Experiment gives Y1.5In0.5O3 (alloy, Ia-3) a band gap of 4.7 eV (film, UV-vis transmission). With HSE06, we obtain for Y3InO6 (space group No. 36) a calculated least direct gap of 4.14 eV and a calculated band gap with spin-orbit coupling of 4.04 eV.
With HSE06, we obtain for Th6IrCl15 (space group No. 229) a calculated least direct gap of 1.74 eV, a calculated band gap with spin-orbit coupling of 1.76 eV and a calculated least direct gap with spin-orbit coupling of 1.76 eV.
In the lab, BaCu2Se2 (Pnma) shows a band gap of 1.63 eV (diffuse reflectance). In the lab, BaCu2Se2 (Pnma) shows an optical gap of 1.8 eV (roughly, at room temperature, by optical transmission and diffuse reflectance, on a polycrystal). With HSE06, we obtain for BaCu2Se2 (space group No. 70) a calculated least direct gap of 1.60 eV and a calculated band gap with spin-orbit coupling of 1.58 eV.
With HSE06, we obtain for Ba2Ni(BO3)2 (space group R-3m) a calculated least direct gap of 5.26 eV.